Calculated properties

Ga3PNSb in P3m1, trigonal / PBE / min. optical phonon freq. at Γ (imag. as negative): 43.37 cm⁻¹
ZrVSi2 in Pmn2_1, orthorhombic / PET-OMat-S (machine-learned potential) / bulk modulus B_0: 151 GPa
In3GaTeSe3 in Cm, monoclinic / PBE+D3(BJ) / shortest Ga–neighbor distance in the first coordination shell: 2.533 Å / maximum first-shell Ga–neighbour separation r_max: 2.665 Å
Pb2FeNbO6 in Pmm2, orthorhombic, antiferromagnetic order between adjacent (100) planes / B3LYP / theoretical band-gap energy: 3.20 eV; vs experiment: PbFe0.5Nb0.5O3 (perovskite, Cm): band gap 2.55 eV (powder, UV-Vis spectroscopy)
silicon dioxide in C2/c, monoclinic / non-SCC DFTB (tight binding) / volume: 13.9 Å³/atom; vs experiment: volume 17.22 Å³/atom (diffraction)
NbWSe4 in Cmmm / PBEsol (remark: without LO-TO splitting) / highest Γ-point phonon frequency: 279 cm⁻¹
AgLi3H8N4 in I-4, tetragonal, +1.5% (001) biaxial strain / revTPSS / theoretical band-gap energy: 1.89 eV
AgRu in P-6m2, hexagonal / PBEsol / density: 11.62 g/cm³ / average nearest-neighbor distance: 2.700 Å / a: 2.700 Å / lattice parameter c: 4.727 Å / average distance from the Ru site to its 12 nearest neighbors: 2.766 Å